We ran r²SCAN+rVV10 on the (12-35) surface plane of rhombohedral Hg2In2S in R-3m, rhombohedral and found that its work function φ is 4.00 eV. We ran DFT (r2SCAN) on B2 YIn in Pm-3m, cubic and found that its atomic volume is 26.5 Å^3/atom. Measurements on it find a volume of 27.65 Å³/atom (diffraction). When α-Fe6Ga5 is calculated with DFT (r2SCAN), the net magnetic moment μ is 1.35 μB/atom. We ran DFT (r2SCAN) on the (141) surface plane of orthorhombic Ba2La2O5 in Pnma, orthorhombic and found that its E_surf is 0.74 J m-2. We ran hybrid DFT (HSE06) on monoclinic Ta2PdS6 in C2/m, monoclinic and found that its calculated bandgap energy is 0.31 eV. Measurements on Ta2PdS6 (C2/m) find a band gap of 0.82 eV (nanostructure, 3 layers). We ran DFT (r2SCAN) on tetragonal Zn2SiS4 in I-4, tetragonal and found that its bulk elastic modulus is 53 GPa. We ran r²SCAN+rVV10, by a search for non-collinear orders on Li3Ni4SbO8 in C2/m and found that its total magnetic moment allowing for noncollinear order is 0.00 μB per formula unit. We ran r²SCAN+U on monoclinic K2MoF5 in C2/c, monoclinic and found that its net magnetic moment μ is 0.00 μB/atom. When trigonal MnFeGe in P-3m1, trigonal is calculated with DFT (r2SCAN), the formation energy per atom is -0.06 eV per atom. When monoclinic ScMgCo4B4 in P21/m, monoclinic is calculated with DFT (r2SCAN), the formation energy per atom is -0.39 eV per atom. When monoclinic Sc5HfN5 in C2/m, monoclinic (element: N) is calculated with r²SCAN, harmonic, the lowest zone-center optical phonon frequency from r2SCAN (imaginary modes shown as negative) is 172 cm^-1, the maximum Γ-point phonon frequency ω_max (r²SCAN, no non-analytic term correction) is 582 cm^-1, the lowest r2SCAN vibrational frequency among modes that double the unit cell (negative for an imaginary mode) is 95 cm^-1, the largest-magnitude imaginary frequency in the r2SCAN phonon spectrum (shown as negative, 0 if none) is 0 cm^-1, the highest phonon frequency calculated with r2SCAN is 619 cm^-1 and the first moment of the normalized r2SCAN phonon density of states is 355 cm^-1. When the point defect Co(i) in orthorhombic Y2TiO5 is calculated with the study of a defect (r²SCAN, against HSE06's band edges), the defect formation energy at mid-gap under the most favorable growth conditions is 1.59 eV and the ΔEf of the interstitial (EF at mid-gap, μ of the pure element) is 1.59 eV. We ran RPA on RPBE's orbitals, for r²SCAN+rVV10's lowest face on rock-salt MgSe in Fm-3m and found that its E_surf (RPA) is 0.48 J m-2. When a neutral Cu vacancy in Mg2IrCu3 in R-3m is calculated with DFT (r2SCAN), the total magnetic moment difference (cell with one vacancy minus perfect cell) is 0.00 μ_B. We ran DFT (r2SCAN) on the (12-35) surface of Ba2Zr7O16 in R-3 and found that its E_surf is 1.06 J m-2. When the (111) surface plane of cubic Ru16AuSi15 in Fm-3m, cubic is calculated with DFT (r2SCAN), the E_surf is 2.01 J m-2. We ran the study of adsorption in BEEF-vdW (on RPBE's structures) on the (210) surface plane of orthorhombic NiRhAs in Pnma, orthorhombic (slab: large) and found that its standard deviation of the carbon adsorption energy over the BEEF-vdW ensemble is 0.32 eV, its σ(E_ads) of CH3 from the BEEF-vdW ensemble is 0.16 eV and its BEEF-vdW error estimate for the adsorption energy of C relative to that of CH3 is 0.25 eV. When Y3W(PO4)4 in P1 is calculated with hybrid DFT (HSE06), the calculated bandgap energy is 3.66 eV. When the (112) surface plane of tetragonal Pd5TlSe in P4/mmm, tetragonal is calculated with DFT (r2SCAN), the work function φ is 4.64 eV. When rhombohedral Cd3In2Se6 in R3, rhombohedral is calculated with hybrid DFT (HSE06), the calculated direct band gap is 1.67 eV and the calculated E_gap with SO coupling is 1.53 eV. When monoclinic Nb5V3S20 in Cm, monoclinic is calculated with r²SCAN+rVV10, the maximum local moment m_max is 1.52 μ_B, the spontaneous magnetization is 0.00 T, the Fermi-level spin polarization magnitude is 0.00 % and the E(lowest non-FM order) − E(FM) is -5 meV per magnetic atom. When the (001) surface of Ba3Si2As4 in C2/c is calculated with r²SCAN+rVV10, the IP is 3.92 eV. We ran DFT (r2SCAN) on the (120) surface plane of monoclinic UFeZn2 in P21/m, monoclinic and found that its work function φ is 3.78 eV. We ran DFT (r2SCAN) on the (31-2) surface plane of monoclinic Sc4ZrN5 in C2/m, monoclinic and found that its E_surf is 1.44 J m-2. When HfSiS in P4/nmm is calculated with DFT (r2SCAN), the elongation of the Wulff shape is 1, the Wulff shape flatness is 3.61, the relative area of the most exposed facet family in the Wulff construction is 63 %, the average surface energy of the equilibrium crystal shape is 0.77 J m-2, the energy of formation for a particle 5 nanometres in size is -1.128 eV per atom and the particle sphericity from the Wulff construction is 0.71. When orthorhombic CsYCdSe3 in Cmcm, orthorhombic (elements: metals) is calculated with hybrid DFT (HSE06), the formation energy of the most stable exchange antisite pair is 1.54 eV. We ran r²SCAN+D4 on triclinic ErPSe4 in P-1, triclinic (remark: 4f levels left out) and found that its calculated bandgap energy is 1.50 eV. When tetragonal NaInTe2 in I-42d, tetragonal is calculated with hybrid DFT (HSE06), the calculated direct band gap is 2.11 eV and the calculated E_gap with SO coupling is 1.90 eV. We ran DFT (r2SCAN) on hexagonal ZrNbGa in P63/mmc, hexagonal and found that its atomic volume is 18.3 Å^3/atom. We ran the study of a defect (r²SCAN, against HSE06's band edges) on the point defect Fe(Si) in monoclinic ordered BeSiAs1.5P0.5 in C2, monoclinic and found that its defect formation energy at mid-gap under the most favorable growth conditions is 1.54 eV. When tetragonal Sc20O19 in I4/m, tetragonal is calculated with DFT (r2SCAN), the formation energy per atom is -3.05 eV per atom. We ran hybrid DFT (HSE06) on rhombohedral HgGa4As4S in R3m, rhombohedral and found that its calculated direct band gap is 1.16 eV.